crystal	space group	case	theory	result	observed
AlAuS2	P4_2/m	-	HSE	elastic constant C33 61.01 GPa; elastic constant C44 5.17 GPa; VRH Poisson's ratio 0.205; polycrystalline longitudinal elastic wave velocity v_l 1.993 km/s; transverse sound velocity v_t of the polycrystalline aggregate 1.213 km/s; θ_D from elastic constants 129.1 K	-
SbY2	P4/nmm	-	vdW-DF-cx	elastic constant C33 151.4 GPa; elastic constant C44 32.78 GPa; VRH Poisson's ratio 0.259; polycrystalline longitudinal elastic wave velocity v_l 4.418 km/s; transverse sound velocity v_t of the polycrystalline aggregate 2.520 km/s; θ_D from elastic constants 276.2 K	-
NaLuSe2	R-3m	on the lattice of NaGdSe2	GGA-PBEsol	elastic constant C33 50.34 GPa; elastic constant C44 19.81 GPa; VRH Poisson's ratio 0.205; polycrystalline longitudinal elastic wave velocity v_l 3.366 km/s; transverse sound velocity v_t of the polycrystalline aggregate 2.050 km/s; θ_D from elastic constants 229.2 K	-
BiCl6Ga	R-3	using the BiAlCl6 cell parameters	GGA-PBEsol	elastic constant C33 60.64 GPa; elastic constant C44 27.01 GPa; VRH Poisson's ratio 0.260; polycrystalline longitudinal elastic wave velocity v_l 3.642 km/s; transverse sound velocity v_t of the polycrystalline aggregate 2.073 km/s; θ_D from elastic constants 237.9 K	-
AgGaS2	P3m1	on the lattice of AgAlS2	GGA-PBEsol	elastic constant C33 212.8 GPa; elastic constant C44 16.12 GPa; VRH Poisson's ratio 0.365; polycrystalline longitudinal elastic wave velocity v_l 4.876 km/s; transverse sound velocity v_t of the polycrystalline aggregate 2.251 km/s; θ_D from elastic constants 288.8 K	unstrained AgGaS2 (I-42d): Poisson's ratio 0.37, Debye temperature 255 K
Cd2RuZr6	P-62m	-	HSE	elastic constant C33 154.7 GPa; elastic constant C44 34.29 GPa; VRH Poisson's ratio 0.335; polycrystalline longitudinal elastic wave velocity v_l 4.424 km/s; transverse sound velocity v_t of the polycrystalline aggregate 2.204 km/s; θ_D from elastic constants 263.9 K	-
AlCSc2Y	P4/mmm	-	r²SCAN	elastic constant C33 220.8 GPa; elastic constant C44 71.76 GPa; VRH Poisson's ratio 0.175; polycrystalline longitudinal elastic wave velocity v_l 7.502 km/s; transverse sound velocity v_t of the polycrystalline aggregate 4.708 km/s; θ_D from elastic constants 569.1 K	-
Fe2GaC	P-6m2	-	GGA-PBEsol	elastic constant C33 329.4 GPa; elastic constant C44 85.13 GPa; largest local spin magnetic moment μ_spin 1.228 Bohr magnetons; VRH Poisson's ratio 0.334; polycrystalline longitudinal elastic wave velocity v_l 6.298 km/s; transverse sound velocity v_t of the polycrystalline aggregate 3.145 km/s	-
LaPtRuSi2	P4/nmm	-	GGA-PBEsol	elastic constant C33 221.2 GPa; elastic constant C44 63.02 GPa; VRH Poisson's ratio 0.316; polycrystalline longitudinal elastic wave velocity v_l 5.153 km/s; transverse sound velocity v_t of the polycrystalline aggregate 2.671 km/s; θ_D from elastic constants 342.8 K	-
CuMo2Nb3	P4/mmm	-	GGA-PBEsol	elastic constant C33 310.8 GPa; elastic constant C44 50.93 GPa; VRH Poisson's ratio 0.356; polycrystalline longitudinal elastic wave velocity v_l 5.649 km/s; transverse sound velocity v_t of the polycrystalline aggregate 2.674 km/s; θ_D from elastic constants 357.2 K	-
Mo6PbSn	P4/mmm	-	r²SCAN	elastic constant C33 261.9 GPa; elastic constant C44 113.9 GPa; VRH Poisson's ratio 0.391; polycrystalline longitudinal elastic wave velocity v_l 5.077 km/s; transverse sound velocity v_t of the polycrystalline aggregate 2.150 km/s; θ_D from elastic constants 281.6 K	-
KPtO6I	P312	-	r²SCAN	elastic constant C33 50.28 GPa; elastic constant C44 16.99 GPa; VRH Poisson's ratio 0.295; polycrystalline longitudinal elastic wave velocity v_l 4.296 km/s; transverse sound velocity v_t of the polycrystalline aggregate 2.315 km/s; θ_D from elastic constants 308.3 K	-